DFT results

Within DFT-PBEsol, RhRu3 (P-6m2, No. 187) is found to have a volume per atom of 13 A^3/atom.

Within r²SCAN+rVV10, CaAl2Si2-type As2BaMg2 is found to have a volume per atom of 27 A^3/atom.

CGeTi2 MAX phase was studied in MACE-MPA-0 (machine-learned potential), where its volume per atom equals 13 A^3/atom.

Within DFT (LDA), YZn (R-3m, No. 166) is found to have a volume per atom of 21 A^3/atom. Experiment gives YZn (Pm-3m) a volume of 22.90 Å³/atom (diffraction).

HfMoN2 (P-6m2, No. 187) was studied in PET-OMAD-S (machine-learned potential), where its volume per atom equals 11 A^3/atom.

Within MS2, BiHgMg (P4/nmm, No. 129) is found to have a volume per atom of 25 A^3/atom.

Within DFT-PBEsol, PbSnSe2 (R-3m) is found to have a volume per atom of 27 A^3/atom.

In3W (Fm-3m, No. 225) was studied in DFT-r2SCAN, where its volume per atom equals 21 A^3/atom.

Within DFT-PBEsol, La2S3 (P-3m1) is found to have a volume per atom of 26 A^3/atom. In the lab, La2S3 (Pnma) shows a volume of 25.78 Å³/atom (diffraction).

Within DFT-PBE, D022 vanadium trialuminide (I4/mmm, No. 139) is found to have a volume per atom of 15 A^3/atom.

Within rVV10, rock-salt titanium(IV) carbide (-0.8% biaxial strain parallel to (110)) is found to have a volume per atom of 10 A^3/atom. When unstrained TiC (Fm-3m) is measured, the volume is 10.13 Å³/atom (diffraction).

HfZr2N3 (I4/mmm) was studied in DFT (LDA), where its volume per atom equals 11 A^3/atom.

cubic cadmium difluoride (P = 12 GPa) was studied in DFT-r2SCAN, where its volume per atom equals 12 A^3/atom. When CdF2 (Fm-3m) at ambient pressure is measured, the volume is 13.03 Å³/atom (diffraction).

CdNTi3 (Pm-3m, No. 221) was studied in DFT-PBEsol, where its volume per atom equals 14 A^3/atom.

Within DFT-PBEsol, wurtzite zinc monoxide (+0.5% biaxial strain parallel to (0001)) is found to have a volume per atom of 12 A^3/atom. As measured, unstrained ZnO (P63mc) has a volume of 11.90 Å³/atom (293 K, diffraction).

Within MACE-MPA-0 (machine-learned potential), D022 niobium trialuminide is found to have a volume per atom of 15 A^3/atom.